Computed values

Formula & Space group & Case & Functional & Remark & Ionisation energy [eV] & observed \\
\hline
wurtzite-derived ZnSiN2(100) surface & - & 13.2 Å thick film & HSE06@PBE & - & 6.5 & - \\
ordered InBr0.25Cl0.75 & - & 2D slab & DFT-PBE & doubtful & 5.0 & - \\
LuOF & R-3m & (0001) surface, 12.4 Å film & LAK & - & 6.9 & - \\
B4 MgO(10-10) surface & - & 5.7 Å thick film & DFT-PBE & - & 5.4 & MgO (Fm-3m): ionisation energy = 6.7 eV (MIES) \\
CuPt-ordered In0.5Ga0.5As(11-20) surface & R3m & 8.3 Å thick film & revTPSS & - & 5.0 & - \\
Ta3N5(001) surface & Cmcm & 5.2 Å thick film & PBE0@PBE & - & 6.2 & Ta3N5 (orthorhombic, Cmcm): ionisation energy = 6.2 eV (nanostructure, UPS) \\
Cu3In2AlO6 & C2/m & (100) surface, 5.1 Å film & r2SCAN+rVV10 & - & 5.6 & - \\
monoclinic AlGaO3(100) surface & C2/m & 15.7 Å thick film & revPBE & - & 6.8 & - \\